Computed values

| compound | symmetry | system | method | remark | result | observed |
|---|---|---|---|---|---|---|
| KLaSiS4 | P21/m, no. 11 | -1% uniaxial deformation along [100] | BLYP+D3(BJ) | - | computed smallest direct gap 2.781 eV | - |
| cubic cesium lead tribromide | - | +5.4% shear, axes [110] and [001] | HSE06@PBE | - | computed band gap 1.86 eV | - |
| PdO2 | P42/mnm | at 4 GPa | PW91 | - | density of states within about 0.2 eV of the Fermi level 0.837 states/eV per atom | - |
| B2 NiAl | Pm-3m | +1% uniaxial strain along [111] | PET-OMAD-S (machine-learned potential) | without LO-TO splitting | highest zone-center phonon frequency 299 cm⁻¹ | - |
| C2Si3 | Imm2, no. 44 | - | r2SCAN | - | density of states within about 0.2 eV of the Fermi level 0.293 states/eV per atom | - |
| ordered Hf0.5Zr0.5Se2 | P4/nbm, no. 125 | - | LDA | - | volume 22.9 Å³ per atom | - |
| WC-type niobium mononitride | - | +2% biaxial strain in (0001), no Poisson relaxation | PET-MAD-S 1.6 (machine-learned potential) | - | lowest optical phonon at the zone centre (negative if imaginary) 482.1 cm⁻¹ | - |
| ordered Ba0.5Sr0.5PtAs | P-3m1, no. 164 | [11-20] axis strained by -3%, remaining dimensions unchanged | PET-OMAD-S (machine-learned potential) | - | energy relative to the unstrained cell 10.00 meV/atom; uniaxial stress, positive in tension -4.507 GPa | - |
| RuCoInAl intermetallic | P4mm, no. 99 | - | optB88-vdW | - | density of states within about 0.2 eV of the Fermi level 0.735 states/eV per atom; mean Fermi velocity 2.937 10⁵ m/s | - |
| zinc-blende InP | F-43m | +3.6% shear strain between [110] and [001] | HSE06@PBE | - | computed band gap 0.94 eV | unstrained InP (F-43m): band gap 1.42 eV (Varshni fit to 0 K) |
| titanium vanadium sulfide (TiVS4) | - | two-dimensional crystal, lattice fixed to that of HfVS4 | PBE | - | computed band gap 0.00 eV | - |
| InGaO3 | Cm | - | HSE06@PBE | - | computed band gap 3.12 eV | InGaO3 (β-Ga2O3 type, C2/m): band gap 3.3 eV (approximate) |
| YAlN2 | R-3m | - | PBE | - | elastic constant C13 86.56 GPa; elastic constant C33 403.9 GPa; elastic constant C44 97.82 GPa | - |
| SiGe2N4 | P21/m, no. 11 | biaxially strained by +0.5% in the (001) plane | LDA | - | volume 11.4 Å³ per atom | - |
| GaAlB2N4 | Cm | +3% uniaxial strain along [001] | PBE0@PBE | - | computed smallest direct gap 5.798 eV | - |
| ordered Hf0.2Ti0.8N | I4/m, no. 87 | -4.5% biaxial strain in (100), no Poisson relaxation | PBEsol | - | density of states within about 0.2 eV of the Fermi level 0.383 states/eV per atom; energy relative to the unstrained cell 108.5 meV/atom; mean in-plane stress, positive in tension -43.30 GPa | - |
| L10 NiFe | P4/mmm, no. 123 | +2% biaxial strain in (001), no Poisson relaxation | SevenNet-l3i5 (machine-learned potential) | without LO-TO splitting | highest zone-center phonon frequency 215 cm⁻¹ | - |
| ordered W0.125Mo0.875 | P2/m, no. 10 | biaxially strained by -2.4% in the (100) plane | EAM (force field) | - | volume 15.3 Å³ per atom | - |
| Li3Al2 intermetallic | R-3m, no. 166 | - | r2SCAN | doubtful | lattice constant c 14.12 Å; longest distance from Al to its first shell of neighbours 3.207 Å | a = 4.482, c = 14.18 Å (powder X-ray diffraction) |
| Zr6HfGeO16 | C2, no. 5 | - | revTPSS | - | computed smallest direct gap 4.311 eV | - |
| tungsten titanium vanadium oxide (W2TiVO8) | Cmm2, no. 35 | - | r2SCAN | - | lattice constant a 6.640 Å; lattice constant b 6.731 Å; lattice constant c 5.727 Å; density 7.713 g/cm³; mean distance to the nearest neighbour 1.926 Å | - |
| Ga2AlAsSb2 | P3m1, no. 156 | - | PBEsol | - | lowest optical phonon at the zone centre (negative if imaginary) 40.42 cm⁻¹ | - |
| ordered SrZr0.5Ti0.5O3 | I4/m, no. 87 | biaxially strained by +0.75% in the (001) plane | PBE | - | volume 13.3 Å³ per atom | - |
| beta-GaS | P63/mmc | -1.5% biaxial strain in the (0001) plane | MACE-MPA-0+D3(BJ) (machine-learned potential) | - | lowest optical phonon at the zone centre (negative if imaginary) 24.51 cm⁻¹ | - |